DFT results

B3 AlAs was studied in GW (G₀W₀@PBE), where its computed bandgap energy equals 2.06 eV. Experiment gives it a band gap of 2.16 eV.